When tetragonal Al1 Li1 O2 (#92) (biaxially strained by +0.8% in the (001) plane) is calculated with GGA-PBEsol, the lattice parameter a is 5.215 Å, the c is 6.224 Å, the calculated density is 2.587 g/cm^3, the nearest-neighbor distance averaged over all atoms is 1.810 Å, the minimum first-shell distance around Li is 1.945 Å and the longest Li bond length in the first coordination shell is 2.055 Å. Experimentally, unstrained Al1 Li1 O2 (P41212) has a = 5.168, c = 6.256 Å (single crystal, 298 K, single-crystal neutron diffraction). Experimentally, unstrained Al1 Li1 O2 (γ, P41212) has a density of 2.55 g/cm³.
When tetragonal Cd2 Hg1 Te3 (#119) is calculated with r2SCAN meta-GGA, the V/N is 35.4 Å³/atom.
When TiSiO4 (P21/c) (on the lattice of SnSiO4) is calculated with GGA-PBEsol, the CBM effective mass is 2.07 mₑ.
When orthorhombic C1 N2 Ta3 (#38) (under uniaxial strain of +0.75% in the [010] direction) is calculated with PET-OMat-S (machine-learned potential), the V/N is 11.8 Å³/atom.
When trigonal Al2 C4 Nb3 W3 (#156) (cell parameters taken from Ti$_3$Nb$_3$Al$_2$C$_4$) is calculated with r2SCAN meta-GGA, the density of electronic states g(E) within roughly 0.4 eV on either side of the Fermi level is 0.471 states/eV per atom.
When monoclinic Cr1 Si2 V1 (#4) is calculated with RPBE, the formation energy per atom is -0.34 eV atom⁻¹.
When tetragonal Co1 Ru1 (#129) is calculated with PET-OMat-S (machine-learned potential), the lowest q = 0 optical phonon frequency ν$_{opt}$ (minus sign if imaginary) is 145.7 cm-1.
We ran WC on rhombohedral Al1 C2 Cu1 O6 (#148) (biaxially strained by +0.75% in the (0001) plane) and found that its E(ε) − E(0) is 0.938 meV per atom and its average in-plane normal stress (+ tensile, − compressive) is 2.181 GPa.
When hexagonal S1 Ti1 (#186) is calculated with MACE-MPA-0 (machine-learned potential), the formation energy per atom is -0.98 eV atom⁻¹. As measured, S1 Ti1 (P63/mmc) has a formation enthalpy of -63.4 kcal/mol (298 K).
We ran PBE+U on monoclinic Co2 Na4 O5 (#14) and found that its formation energy per atom is -1.57 eV atom⁻¹.
We ran MACE-MPA-0 (machine-learned potential) on orthorhombic Ag1 Cu1 In2 Ni2 (#38) and found that its bulk modulus is 84 GPa.
We ran DFT-LDA on hexagonal Al2 S1 Se1 (#187) and found that its energy difference ΔE with respect to the P-3m1 ordered configuration is 0.117 meV per atom.